Simulation summary

## TiHfSi2 (space group Pmn21, orthorhombic)
PBE+D3(BJ)-ATM+SOC results
calculated band gap: 0.00 eV

## Sc2SeTe2, 2D sheet, uniaxial strain of +1% in the sheet plane, transverse to the shortest primitive vector
PBE results
ionization potential: 5.35 eV

## rhombohedral TiBaO3
GW (G0W0 from LDA) results
calculated band gap: 3.98 eV
experimental value: TiBaO3 (P4mm): band gap = 3.2 eV

## Ga3ScCdMgO8 (space group R3m, rhombohedral)
SevenNet-l3i5 (machine-learned potential) results
elastic constant C44: 47.66 GPa

## Mn8Rb2O17 (space group C2/m, monoclinic)
PBE+U results
net magnetic moment: 0.89 μB per atom

## SnGe3O8 (space group P2, monoclinic), uniaxial strain ε = +1% along [001]
rigid-ion Morse (force field) results
volume: 10.0 Å³ per atom

## Nb3Zr2C2N3 (space group R3m, rhombohedral), at 6 GPa
r²SCAN results
lattice constant a: 3.178 Å
lattice constant c: 38.74 Å
density: 7.750 g/cm³
mean distance to the nearest neighbour: 2.222 Å

## Hf2SnSiO8 (space group P-1)
PBEsol results
longest distance from O to its first shell of neighbours: 2.121 Å